{"compound": "3R-MoS2", "system": "nanosheet, 3-layer slab", "method": "HSE06@PBE", "calculated bandgap [eV]": 1.57}
{"compound": "rhombohedral ordered InSe0.5S0.5", "space_group": "R3m", "system": "nanosheet, 4-layer slab", "method": "SCAN", "calculated bandgap [eV]": 1.05}
{"compound": "orthorhombic ordered Zr0.5Ti0.5O2", "space_group": "Pmn21", "method": "HSE06 hybrid DFT", "calculated bandgap [eV]": 4.99, "experiment": "Zr0.5Ti0.5O2 (alloy, Pbcn): band gap 3.65 eV (diffuse reflectance at room temperature)"}
{"compound": "hcp Pb", "system": "(0001) facet, 8.7 Å thick layer", "method": "DFT (PBE)", "calculated bandgap [eV]": 0.00, "experiment": "bulk Pb (Fm-3m): band gap 0 eV (a metal, no gap)"}
{"compound": "hexagonal HfScSi", "space_group": "P63/mmc", "method": "optB88-vdW", "calculated bandgap [eV]": 0.00}
{"compound": "monoclinic CGeO4", "space_group": "Cc", "method": "HSE06@PBE", "calculated bandgap [eV]": 5.21}
{"compound": "tetragonal InN4ScY2", "space_group": "I-4m2", "method": "DFT (PBE)", "calculated bandgap [eV]": 0.84}
{"compound": "Sc3InN4", "space_group": "Pm-3m", "method": "r2SCAN meta-GGA", "calculated bandgap [eV]": 0.84}
{"compound": "Cd2MgS3", "space_group": "P3m1", "system": "(11-20) surface, 6.1 Å film", "method": "TPSS", "calculated bandgap [eV]": 2.42}
{"compound": "bcc Cr", "system": "(111) facet, 6.5 Å thick layer", "method": "DFT (PBEsol)", "calculated bandgap [eV]": 0.00, "experiment": "bulk Cr (Im-3m): band gap 0 eV (a metal, no gap)"}
{"compound": "HfTaO4", "space_group": "R-3m", "system": "(11-20) surface, 7.1 Å film", "method": "DFT (PBE)", "calculated bandgap [eV]": 0.00}
{"compound": "3C-CSi", "method": "HSE06 hybrid DFT", "calculated bandgap [eV]": 2.37, "experiment": "band gap 2.2 eV (3C, bulk)"}
{"compound": "monoclinic O8SiSn2Zr", "space_group": "Cm", "method": "r2SCAN meta-GGA", "calculated bandgap [eV]": 3.57}
{"compound": "trigonal Mg2Sb3", "space_group": "P-3m1", "system": "(11-20) facet, 9.6 Å thick layer", "method": "PBE+D3(BJ)", "calculated bandgap [eV]": 0.00}
{"compound": "cubic CoSSb", "space_group": "P213", "system": "(001) facet, 5.8 Å thick layer", "method": "DFT (PBEsol)", "remark": "doubtful: the gap is so narrow that the bands may be crossed or inverted", "calculated bandgap [eV]": 0.04, "experiment": "bulk CoSSb (pararammelsbergite type, Pbca): band gap 0.5 eV (thermal gap, from data above 600 K, resistivity vs temperature)"}
{"compound": "GaBi", "system": "(110) film, about 11 Å thick", "method": "PBE+D3(BJ)", "calculated bandgap [eV]": 0.00}
{"compound": "wurtzite MgO", "system": "(11-20) facet, 6.6 Å thick layer", "method": "DFT (PBEsol)", "calculated bandgap [eV]": 3.07, "experiment": "bulk MgO (rock salt, Fm-3m): band gap 7.7 eV"}
{"compound": "orthorhombic ordered ZnSe0.75Te0.25", "space_group": "Amm2", "method": "r²SCAN+D3(BJ)", "calculated bandgap [eV]": 1.38}
{"compound": "Si", "system": "(111) facet, d_slab = 9.4 Å, hydrogen termination", "method": "SCAN", "calculated bandgap [eV]": 1.40, "experiment": "bulk Si (cubic, Fd-3m): band gap 1.09 eV (300 K)"}
{"compound": "O2Si", "system": "(110)-oriented slab, thickness ~11 Å, S replacing the outermost O atoms", "method": "DFT (PBE)", "calculated bandgap [eV]": 3.33}
{"compound": "alumotantite (AlO4Ta)", "system": "(010) facet, 16.9 Å thick layer", "method": "r2SCAN meta-GGA", "calculated bandgap [eV]": 3.80}
{"compound": "rhombohedral PbSe2Sn", "space_group": "R-3m", "system": "(11-20) facet, 8.5 Å thick layer", "method": "DFT (PBEsol)", "calculated bandgap [eV]": 0.78}
{"compound": "rutile O2Sn", "system": "(100) facet, 9.7 Å thick layer", "method": "r2SCAN meta-GGA", "calculated bandgap [eV]": 2.16, "experiment": "O2Sn (P42/mnm): band gap 3.5 eV (n-type electrode)"}
{"compound": "WSSe", "space_group": "R3m", "system": "sheet, 4 layers", "method": "SCAN", "remark": "doubtful: so small a gap may close between the k-points", "calculated bandgap [eV]": 0.05, "experiment": "WSSe (R3m): optical gap 1.84 eV (film, 1 layer, photoluminescence band centre)"}
{"compound": "zinc-blende BP", "system": "(110) facet, 6.4 Å thick layer", "method": "LDA (VWN)", "calculated bandgap [eV]": 0.45, "experiment": "bulk BP (zinc blende, F-43m): band gap 2.0 eV"}
{"compound": "α-quartz GeO2", "space_group": "P3221", "system": "(0001) surface, 7.7 Å film", "method": "HSE06@PBE", "calculated bandgap [eV]": 4.32, "experiment": "bulk GeO2 (hexagonal, quartz type, P3121): band gap 6.6 eV"}
{"compound": "orthorhombic MgO3Zn2", "space_group": "Imm2", "system": "(010) facet, 14.5 Å thick layer", "method": "DFT (PBE)", "calculated bandgap [eV]": 1.60, "experiment": "MgO3Zn2 (alloy, P63mc): band gap 3.99 eV (film, optical transmission)"}
{"compound": "Cr3Si", "space_group": "Fm-3m", "system": "(110) surface, 8.0 Å film", "method": "vdW-DF-cx", "remark": "doubtful", "calculated bandgap [eV]": 0.00, "experiment": "bulk Cr3Si (A15, Pm-3n): band gap 0 eV (metallic, no gap)"}
{"compound": "LuScSiGeO7", "space_group": "P1", "method": "vdW-DF", "calculated bandgap [eV]": 4.63}
{"compound": "rhombohedral N2SiZn", "space_group": "R3m", "method": "HSE06@PBE", "calculated bandgap [eV]": 2.06}
{"compound": "YScAl2N4", "space_group": "Pmm2", "method": "DFT-LDA", "calculated bandgap [eV]": 0.73}
{"compound": "monoclinic AlN5Sc3Y", "space_group": "Cm", "method": "HSE06 hybrid DFT", "calculated bandgap [eV]": 1.26}